Calculated properties

r²SCAN+SOC predicts that Ag₄HfSc [P4/mmm] has a formation energy of -0.16 eV/atom.
SCAN gives GaY₂Lu₃N₆ [P-6m2] (remark: doubtful: it includes the strain energy of another functional's geometry) a formation energy of -1.61 eV/atom.
DFT (PBEsol) gives AuRb₂I [Fm-3m] a formation energy of -0.85 eV/atom.
SevenNet-l3i5 (machine-learned potential) gives Ga₂Mo₃HfC₂ [P3m1] a formation energy of -0.32 eV/atom.
SCAN+rVV10 gives Hf₂BSe MAX phase (remark: doubtful: it includes the strain energy of another functional's geometry) a formation energy of -1.14 eV/atom.
DFT (r2SCAN) predicts that HgMgGe₂P₄ [I-4] has a formation energy of -0.21 eV/atom.
r²SCAN+D3(BJ) gives HfNbSnS6 [R3] a formation energy of -1.18 eV/atom.
r²SCAN-L gives SnAu [Cmcm] (remark: doubtful: it includes the strain energy of another functional's geometry) a formation energy of -0.07 eV/atom. In the lab, SnAu (P63/mmc) shows a formation enthalpy of -30.51 kJ/mol, or -0.1581 eV/atom (273 K, liquid-metal solution calorimetry).
r²SCAN+SOC gives TiHf₃CN₃ [Pm-3m] a formation energy of -1.71 eV/atom.
PBEsol+D3(BJ) gives PbCdSSe [P3m1] a formation energy of -0.41 eV/atom.
PET-OMAD-S (machine-learned potential) gives Ir₉NbTi₂ [P-3m1] a formation energy of -0.69 eV/atom.
PET-OMAD-S (machine-learned potential) gives TaNbC₂ [P4mm] a formation energy of -0.66 eV/atom.
PET-MAD-S 1.6 (machine-learned potential) predicts that ScKPo₂ [P6₃/mmc] has a formation energy of -1.23 eV/atom.
r²SCAN+D3(BJ) predicts that ThCaI₆ [C2/m] has a formation energy of -1.83 eV/atom.
hybrid DFT (HSE06) gives Al4PAs3 [Pmm2] a formation energy of -0.66 eV/atom.
LAK gives Al₂In₂N₃As [Cm] (remark: doubtful: it includes the strain energy of another functional's geometry) a formation energy of -0.50 eV/atom.